DFT results

Within rev-vdW-DF2, skippenite (Bi2Se2Te) in R-3m is found to have an average volume per atom of 30.8 A^3/atom. Experiment gives it a volume of 29.43 Å³/atom (diffraction).
Within OFR2, the Sr-Cu-Ga compound SrCuGa₃ in I4mm, #107 is found to have an average volume per atom of 19.1 A^3/atom.
Within DFT-PBEsol, TiSe in P63/mmc is found to have an average volume per atom of 16.5 A^3/atom. In the lab, it shows a volume of 17.06 Å³/atom (diffraction).
Within mBEEF, barium copper gold oxide (Ba₂CuAuO₄) in P4/mmm, #123 is found to have an average volume per atom of 17.3 A^3/atom.
chalcopyrite zinc silicon diphosphide in I-42d, #122 (under biaxial strain of +1.5% in the (001) plane) was studied in SOGGA11, where its average volume per atom equals 19.2 A^3/atom.
Within DFT-PBEsol, TiSi2-type RuAl₂ (under biaxial strain of -3% in the (001) plane) is found to have an average volume per atom of 13.2 A^3/atom.
Within SOGGA11, indium aluminum gallium nitride (In₄AlGaN₆) in Pm, #6 is found to have an average volume per atom of 14.0 A^3/atom.
barium lanthanum bismuth oxide (Ba₂LaBiO₆) in Fm-3m, #225 was studied in MACE-MPA-0 (machine-learned potential), where its average volume per atom equals 17.8 A^3/atom.
Within vdW-DF2, lanthanum iridium phosphide (LaIr₂P₂) in I4/mmm, #139 (at 6 gigapascals) is found to have an average volume per atom of 18.9 A^3/atom.
Within DFT-r2SCAN, BeCd₃TeSe₃ in R3m, #160 is found to have an average volume per atom of 26.9 A^3/atom.
Within WC, scandium palladium silicide (Sc₂PdSi₂) in P4/mbm, #127 is found to have an average volume per atom of 16.6 A^3/atom.
lithium copper germanide (LiCu₂Ge) in Fm-3m, #225 was studied in DFT-r2SCAN, where its average volume per atom equals 12.4 A^3/atom. As measured, it has a volume of 12.78 Å³/atom (diffraction).
niobium nickel germanide (NbNiGe) in P4/nmm, #129 was studied in PET-OMat-S (machine-learned potential), where its average volume per atom equals 14.5 A^3/atom.
lithium hydroselenide (LiHSe) in Cc, #9 ([001] axis strained uniaxially by +1.6%) was studied in MS1, where its average volume per atom equals 18.5 A^3/atom.
Within SCAN+rVV10, ZrHfN2 in R-3m is found to have an average volume per atom of 11.7 A^3/atom.
lutetium orthoaluminate (LuAlO₃) in Pmc2₁, #26 was studied in r2SCAN+rVV10, where its average volume per atom equals 10.6 A^3/atom.
2H delafossite YCuO₂ (under biaxial strain of +1% in the (0001) plane) was studied in DFT-PBEsol, where its average volume per atom equals 15.3 A^3/atom.
Y2Zr2GeSi in P4mm was studied in SCAN, where its average volume per atom equals 22.8 A^3/atom.
iron iridium silicide (FeIrSi₈) in Cmmm, #65 was studied in SevenNet-0 (machine-learned potential), where its average volume per atom equals 15.0 A^3/atom.
Ti6AlInN2 in Fm-3m was studied in DFT-r2SCAN, where its average volume per atom equals 14.3 A^3/atom.
Within r2SCAN+rVV10, the Mg-Sc-Rh compound MgScRh in I4mm, #107 is found to have an average volume per atom of 18.2 A^3/atom.
Nb₄B₂SnTe in P-6m2, #187 ([11-20] axis strained uniaxially by -1.2%) was studied in MACE-MPA-0 (machine-learned potential), where its average volume per atom equals 16.3 A^3/atom.
Within rVV10, InGaSTe in P-3m1 is found to have an average volume per atom of 29.3 A^3/atom.
potassium actinium lanthanum selenide (K₂AcLaSe₄) in P2/m, #10 was studied in SOGGA, where its average volume per atom equals 32.2 A^3/atom.